1. aluminum antimonate (space group Cmmm): HSE06 calculated minimum vertical gap between the valence and conduction bands 3.95 eV, theoretical density 5.80 g/cm^3
2. BaCuBr3 (space group Cc): r²SCAN, of the electrons alone, at long wavelengths birefringence δ 0.117, index of refraction 1.944
3. cubic perovskite CaMoO3: r²SCAN volume 12.2 Å^3/atom; vs lab value: CaMoO3 (Pnma): volume 11.84 Å³/atom (diffraction)
4. TlGeClF2 (space group P2_1/m): GGA-PBE magnetic moment per atom 0.00 Bohr magnetons per atom